orthorhombic N3 Ta1 Zn2 (#36)
functional: hybrid DFT (HSE06)
volume: 12.7 Å³/atom

tetragonal Ge1 In1 Pd5 (#123)
functional: DFT (r2SCAN)
volume: 16.1 Å³/atom

NaCuHfSe3 (Pnma)
functional: DFT (r2SCAN)
volume: 22.3 Å³/atom
expt.: volume = 22.00 Å³/atom (diffraction)

trigonal Co4 Ge6 Mn1 (#164), ISPIN = 1
functional: DFT (r2SCAN)
volume: 12.7 Å³/atom

monoclinic C8 F8 N8 S7 Se1 Sn8 (#8)
functional: HSE06+D3
volume: 19.4 Å³/atom

alpha-Mn2SiO4
functional: r2SCAN+U
volume: 11.6 Å³/atom
expt.: volume = 11.61 Å³/atom (diffraction)

trigonal As2 O6 Sr1 (#162)
functional: hybrid DFT (HSE06)
volume: 12.4 Å³/atom

orthorhombic Ba2 Bi1 Fe1 S5 (#62)
functional: r2SCAN+rVV10
volume: 26.4 Å³/atom
expt.: volume = 26.52 Å³/atom (293 K, diffraction)

trigonal S2 Si3 Te1 (#156)
functional: vdW-DF3-opt2
volume: 20.3 Å³/atom

orthorhombic Cd1 Na2 Te2 (#72)
functional: r2SCAN+rVV10
volume: 30.7 Å³/atom

orthorhombic Pt1 Sn1 Te1 (#29)
functional: r2SCAN+rVV10
volume: 23.1 Å³/atom

Y16FeW7O48 (P1)
functional: r2SCAN0
volume: 12.8 Å³/atom

triclinic Ca8 In3 (#2)
functional: r2SCAN+rVV10
volume: 32.9 Å³/atom

hexagonal Na3P (P63/mmc)
functional: r2SCAN+rVV10
volume: 22.7 Å³/atom
expt.: volume = 23.32 Å³/atom (165 K, diffraction)

tetragonal Be1 Hg4 Se5 (#82)
functional: HSE06+D3
volume: 25.2 Å³/atom

orthorhombic Rh1 Zr1 (#62)
functional: DFT (r2SCAN)
volume: 18.1 Å³/atom
expt.: volume = 19.66 Å³/atom (diffraction)

orthorhombic Ho1 Te3 (#63)
functional: r2SCAN+D3
volume: 29.5 Å³/atom
expt.: volume = 29.07 Å³/atom (300 K, diffraction)

pseudobrookite-type MgTi2O5
functional: hybrid DFT (HSE06)
volume: 11.3 Å³/atom
expt.: volume = 11.37 Å³/atom (diffraction)

C14 TiZn2 (P63/mmc)
functional: DFT (r2SCAN)
volume: 14.8 Å³/atom
expt.: volume = 15.19 Å³/atom (diffraction)

Ag3V4O12 (P1)
functional: r2SCAN+U
volume: 12.8 Å³/atom

Ga3O3(AsO4) (R3m), no spin
functional: r2SCANh
volume: 11.4 Å³/atom

orthorhombic C1 Cu1 Li1 O3 (#73)
functional: DFT (r2SCAN)
volume: 10.6 Å³/atom

BaBS3 (P21/c)
functional: r2SCAN+rVV10
volume: 27.6 Å³/atom

tetragonal Bi1 Co2 Ho5 (#140)
functional: r2SCAN+rVV10
volume: 23.8 Å³/atom